Calculated properties

| crystal | symmetry | system | method | remark | result | expt. |
|---|---|---|---|---|---|---|
| FeSi2 | Fm-3m | (111) surface, 6.2 Å film | MACE-MPA-0 (machine-learned potential) | - | surface energy 1.11 J/m2 | - |
| Li2AgIn(1 1 0) surface | F-43m, cubic | 9.2 Å thick | SevenNet-l3i5 (machine-learned potential) | - | surface energy 0.51 J/m2 | - |
| ordered In0.5Ga0.5Se | - | two-dimensional crystal | DFT (LDA) | doubtful | ionization potential 6.21 eV | - |
| ordered SrZr0.5Ti0.5O3 | P4mm, tetragonal | - | DFT-r2SCAN | - | formation energy -3.54 eV/atom | - |
| Mg3Cu5(0 1 0) surface | Amm2, orthorhombic | 12.0 Å thick | DFT (LDA) | doubtful: it includes the strain energy of another functional's geometry | surface energy 1.75 J/m2 | - |
| cubic cesium lead trichloride | Pm-3m, cubic | - | DFT-r2SCAN | - | volume 36.5 Å³/atom | volume = 35.22 Å³/atom (diffraction) |
| AlSb (aluminum antimonide) | - | Ga atom occupying an Al lattice site (Ga_Al), 1 out of 16 | DFT-PBE | doubtful: it includes the strain energy of another functional's geometry | substitution energy 0.08 eV | - |
| rock-salt sodium fluoride(0 0 1) surface | - | 7.0 Å thick | HSE06@PBE | - | ionization potential 8.60 eV | - |
| Fe2Pt3Ni(0 0 1) surface | P2/m, monoclinic | 6.6 Å thick | SevenNet-0 (machine-learned potential) | - | surface energy 1.53 J/m2 | - |
| Sr2TiSnO6 | I4/m, tetragonal | - | MACE-MPA-0 (machine-learned potential) | - | volume 12.9 Å³/atom | - |
| Li2TaNbO6 | R3 | - | PET-OMat-S (machine-learned potential) | - | elastic Debye temperature 508.7 K | - |
| InGaP2 | P3m1 | (11-20) surface, 4.0 Å film | DFT-PBE | - | mean distance to the nearest neighbour 2.365 Å; distance between the film's outermost nuclei 2.636 Å; shortest distance between two atoms 2.315 Å | - |